Calculations on RuW3NbC5 [P3m1, no. 156] with rSCAN yield a calculated band gap of 0.00 eV. Calculations on Lu2Ba3S6 [I4/mmm, no. 139] with MACE-MPA-0 (machine-learned potential) yield an energy of formation of -2.05 eV/atom. Calculations on MgO [R3m, no. 160] with rigid-ion Morse (force field) (remark: without LO-TO splitting) yield a top optical phonon of 683 cm-1. In experiments on MgO (rocksalt, Fm-3m), the highest zone-centre phonon is 396 cm⁻¹ (single crystal, 300 K, infrared spectroscopic ellipsometry). Calculations on CN6O [Pnma, no. 62] with r²SCAN+D3(BJ) yield a lowest optical phonon at the zone centre (negative if imaginary) of 25.50 cm⁻¹.